According to DFT-PBEsol, PbCd3Se4 (space group R3m) has a theoretical band gap of 0.81 eV.
At the CHGNet 0.3.0 (machine-learned potential) level, cubic SrTiO3 (space group Pm-3m) (+1.5% shear strain between [110] and [001]) shows a lowest optical phonon at the zone centre (negative if imaginary) of -73.86 cm⁻¹.
According to PET-OMAD-S (machine-learned potential), α-AlH3 (under biaxial strain of -0.75% in the (10-10) plane) has an energy relative to the unstrained cell of 0.253 meV/atom and a mean in-plane stress, positive in tension of -0.729 GPa.
According to GFN1-xTB (tight binding), Ga8As7P (space group P3m1) (-1.6% biaxial strain in the (0001) plane) has a volume of 23.2 Å³ per atom.
At the MACE-MPA-0 (machine-learned potential) level, Mo3 Pt1 (space group Pm-3m, #221) shows a longitudinal speed of sound in a polycrystal of 5.471 km/s, a transverse speed of sound in a polycrystal of 2.505 km/s and an elastic Debye temperature of 335.9 K.
According to WC, Al1 O4 Ta1 (space group Cmmm, #65) (under +5.4% shear between [100] and [001]) (remark: without LO-TO splitting) has a highest zone-center phonon frequency of 849 cm⁻¹.
At the DFT-PBEsol level, Cd1 F1 Mn1 N1 (space group P-6m2, #187) (pressurized to 5 GPa) shows a net magnetic moment of 1.25 μB per atom.
At the CHGNet 0.3.0 (machine-learned potential) level, Ba2 O4 Pb1 (space group I4/mmm, #139) (in the Ba2SnO4 lattice) shows an elastic constant C44 of 27.35 GPa, a Poisson's ratio (Hill average) of 0.373, a longitudinal speed of sound in a polycrystal of 4.843 km/s, a transverse speed of sound in a polycrystal of 2.182 km/s and an elastic Debye temperature of 284.4 K.
According to DFT-PBE, CdIn (space group Pmmn) (-1.5% biaxial strain in the (001) plane) (remark: doubtful) has a mean Fermi velocity of 11.88 10⁵ m/s.
According to SevenNet-0+D3(BJ) (machine-learned potential), GaS (space group R-3m) (+1.2% biaxial strain in the (0001) plane) has a lowest optical phonon at the zone centre (negative if imaginary) of 49.14 cm⁻¹.
At the DFT-PBEsol level, Ba1 O9 Sn3 Sr2 (space group P4/mmm, #123) (+2.4% strain applied along the [110] axis) shows a volume of 13.8 Å³ per atom.
At the DFT-PBE level, fcc Pt shows an elastic constant C44 of 66.51 GPa. Experimentally, it has a C44 of 76.5 GPa (fcc).
At the MACE-MPA-0 (machine-learned potential) level, Fe2 Mn1 Pt1 (space group P-6m2, #187) shows a lowest optical phonon at the zone centre (negative if imaginary) of 62.70 cm⁻¹.
At the PBE+D3(BJ) level, Ag1 F1 Lu1 P1 (space group R3m, #160) (remark: doubtful) shows a hole mass (harmonic mean over directions) of 0.277 m_e.
According to AM05, Fe1 Ni2 (space group Cmmm, #65) has a formation energy of -0.06 eV per atom.
According to DFT-PBE, fcc Ni has a density of states within about 0.2 eV of the Fermi level of 1.708 states/eV per atom, a mean Fermi velocity of 2.749 10⁵ m/s, a spin polarisation near the Fermi level of -79.62 %, a largest spin moment on one atom of 0.606 μB, a Drude plasma energy (mean over directions) of 6.955 eV and a resistivity times mean free path, ρλ (mean over directions) of 4.161 10⁻¹⁶ Ω m². Experiment gives it an ordered moment of 0.6 μB (for Ni, reduced to saturation at 0 K) and a plasma energy of 4.9 eV. Experiment gives Ni (Fm-3m) a product of resistivity and mean free path of 18.3 10⁻¹⁶ Ω m² (film, 295 K, by Fuchs' model, Fuchs-Sondheimer fit of resistivity against thickness).